First-principles data

orthorhombic GePS [Pnma] was studied in r2SCAN meta-GGA, where its energy of formation equals -0.15 eV per atom.
Within HSE06 hybrid DFT, orthorhombic LuHfVB6 [Pbam] is found to have an energy of formation of -0.90 eV per atom.
Within HSE06 hybrid DFT, orthorhombic PbLuCuSe2S [Pnma] is found to have an energy of formation of -1.16 eV per atom.
Cd2SbI [I-42d] was studied in r2SCAN+rVV10, where its energy of formation equals -0.27 eV per atom.
tetragonal Tl4BaSe7 [P4212] was studied in r2SCAN+rVV10, where its energy of formation equals -0.62 eV per atom.
tetragonal ordered BeTe0.8Se0.2 [I-4] was studied in r2SCAN+rVV10, where its energy of formation equals -0.54 eV per atom.
trigonal Sc4Hf2Tc3Al3 [P-3m1] was studied in r2SCAN meta-GGA, where its energy of formation equals -0.44 eV per atom.
As measured, WTe2 (Pmn21) has a formation enthalpy of -38 kJ/mol (single crystal, 298.15 K, fluorine combustion calorimetry). 2H-WTe2 was studied in rev-vdW-DF2, where its energy of formation equals -0.05 eV per atom.
Within r2SCAN meta-GGA, cubic Zn3Sn [Fm-3m] is found to have an energy of formation of 0.28 eV per atom.
hexagonal HgW6O18 [P6] was studied in HSE06 hybrid DFT, where its energy of formation equals -2.01 eV per atom.
Within r2SCAN meta-GGA, hexagonal LiBeSb [P63mc] is found to have an energy of formation of -0.33 eV per atom.
As measured, YOF (R-3m) has a formation enthalpy of -1235 kJ/mol (powder, 298 K, oxide melt drop solution calorimetry). Within r2SCAN meta-GGA, tetragonal YOF [P-4] is found to have an energy of formation of -4.18 eV per atom.
Within r2SCAN meta-GGA, rhombohedral BaSrSiO3(CN2) [R3c] is found to have an energy of formation of -2.22 eV per atom.
tetragonal Zn3GeP2Se2 [P-4m2] was studied in r2SCAN+rVV10, where its energy of formation equals -0.53 eV per atom.
Within r2SCAN+U, RuWO4 [Pnc2] is found to have an energy of formation of -1.71 eV per atom.
Within r2SCAN meta-GGA, orthorhombic Fe2Zn [Cmcm] is found to have an energy of formation of 0.04 eV per atom.
Within r2SCAN meta-GGA, YZr9O20 [P1] is found to have an energy of formation of -3.64 eV per atom.
Within r2SCAN meta-GGA, tetragonal AcPaO4 [I41/amd] is found to have an energy of formation of -3.89 eV per atom.
cubic Ac4Si3 [I-43d] was studied in HSE06 hybrid DFT, where its energy of formation equals -0.64 eV per atom.
monoclinic Sc6C2O2N [C2/m] was studied in DFT (PBEsol), where its energy of formation equals -1.86 eV per atom.
Within r2SCAN meta-GGA, Cs3SrBiZrTe3 [P21/c] is found to have an energy of formation of -1.17 eV per atom.
trigonal MgBe2N2 [P-3m1] was studied in HSE06 hybrid DFT, where its energy of formation equals -1.13 eV per atom.
Within r2SCAN meta-GGA, rhombohedral B2P2O7F2 [R-3] is found to have an energy of formation of -2.54 eV per atom.
Within DFT (PBEsol), monoclinic Y5NbMo2O16 [P2/c] is found to have an energy of formation of -3.06 eV per atom.